First-principles data

Crystal & Space group & Case & Method & Remark & Result & observed \\
\hline
YTaPb & P4/nmm & - & GGA-PBEsol & - & D(E) averaged from about 0.2 eV below to about 0.2 eV above E$_{F}$ 0.924 states/eV per atom; C$_{11}$ 112.4 GPa; C$_{12}$ 122.0 GPa; C$_{13}$ 64.90 GPa; C$_{33}$ 179.0 GPa; C$_{44}$ 44.48 GPa & - \\
Pd$_{4}$Ni$_{4}$Si$_{3}$Ge & I4mm & - & MN15-L & - & D(E) averaged from about 0.4 eV below to about 0.4 eV above E$_{F}$ 0.180 states/eV per atom & - \\
CrSb$_{3}$Se$_{6}$S$_{2}$ & C2/m & - & rev-vdW-DF2 & - & net spin moment 0.1 μB per atom & - \\
Co$_{4}$NiAl$_{3}$ & P4mm & - & PET-OMat-S (machine-learned potential) & - & G$_{H}$ 50.88 GPa; Young's modulus (Voigt–Reuss–Hill average) 137.6 GPa; C$_{11}$ 179.3 GPa; C$_{12}$ 170.3 GPa; C$_{13}$ 121.8 GPa; C$_{33}$ 207.0 GPa & - \\
Ti$_{2}$Ir$_{2}$Co$_{2}$ZnAl & P$\bar{4}$m2 & - & MS0 & - & D(E) averaged from about 0.2 eV below to about 0.2 eV above E$_{F}$ 0.303 states/eV per atom; spin polarization near E$_{F}$ 71.82 %; maximum spin magnetic moment on a single atom 1.192 Bohr magnetons & - \\
MoNi$_{3}$Ge$_{2}$Si$_{2}$ & Amm2 & - & GGA-PBEsol & - & D(E) averaged from about 0.2 eV below to about 0.2 eV above E$_{F}$ 0.589 states/eV per atom & - \\
ScCl3 & P63/m & - & SevenNet-l3i5 (machine-learned potential) & doubtful: it relaxed to a cell whose proportions differ from the given one's by over 8% & C$_{44}$ 1.08 GPa; Poisson's ratio ν$_{H}$ in the Hill approximation 0.259 & - \\
GaAl$_{3}$As$_{4}$ & R3m & -1% biaxial strain parallel to (0001) & WC & - & average volume per atom 23 A^3/atom & - \\
Y$_{2}$Ni$_{2}$CGe$_{2}$ & C2/m & - & r²SCAN & - & minimum first-shell coordination distance d$_{min}$ of Ge 2.341 Å; longest Ge–neighbour distance in the first coordination sphere 2.431 Å & - \\
Sn$_{5}$ZnSe$_{3}$Te$_{3}$ & P3m1 & - & PET-MAD-S 1.6 (machine-learned potential) & - & average volume per atom 36 A^3/atom & - \\
CoPd$_{2}$Ni$_{2}$ & I4mm & - & MS-PBEl & - & net spin moment 0.8 μB per atom & - \\
Mg2LaTaO6 & R-3 & at 2.5 GPa & r²SCAN & - & median optical excitation energy 8.957 eV & - \\
Sr2BiSbO6 & R-3 & at 8 GPa & HSE & - & calculated energy gap 3.5 eV & - \\
Mg2SSe & Fmmm & - & GGA-PBEsol & - & configurational energy (Pmmn ordering taken as zero) 0.150 meV/atom & - \\
LaW$_{2}$SiGeC & P4mm & - & HSE & - & lowest optical-branch frequency at the BZ center (negative for an imaginary mode) 116.1 cm^-1 & - \\
Bi$_{4}$As$_{4}$Se$_{8}$TeS$_{3}$ & Pm & - & r2SCAN+D3(BJ) & doubtful: it includes the strain energy of another functional's geometry & formation energy -0.2 eV per atom & - \\
SnC$_{2}$O$_{4}$ & C2/c & - & rev-vdW-DF2 & - & calculated energy gap 2.5 eV & - \\
NiAu$_{2}$CuSn$_{4}$ & C2/m & - & HSE & - & calculated energy gap 0.0 eV & - \\
Cu$_{4}$ZnCdAl$_{2}$Te$_{8}$ & Amm2 & -0.5% biaxial strain parallel to (001) & r²SCAN & - & average volume per atom 28 A^3/atom & - \\
C2N2Te3 & Pnma & at 0.5 GPa & DD-RSH-CAM & - & calculated smallest direct gap 2.835 eV & - \\
NaAlSe$_{2}$ & I$\bar{4}$2d & - & GW (G0W0@HSE06) & - & calculated energy gap 4.5 eV & - \\
CO2 & Fm-3m & at 4 GPa & r2SCAN+rVV10 & - & D(E) averaged from about 0.2 eV below to about 0.2 eV above E$_{F}$ 0.598 states/eV per atom; Fermi velocity averaged over the Fermi surface 4.195 10⁵ m/s; enthalpy relative to the P42/mnm phase 3569 meV/atom & - \\
anatase (TiO$_{2}$) & - & - & r²SCAN & - & average volume per atom 11 A^3/atom & volume 11.36 Å³/atom (diffraction) \\
Co$_{3}$Zn$_{2}$B$_{2}$ & Cmmm & (100)-layered antiferromagnetic order & r²SCAN & - & net spin moment 0.0 μB per atom & - \\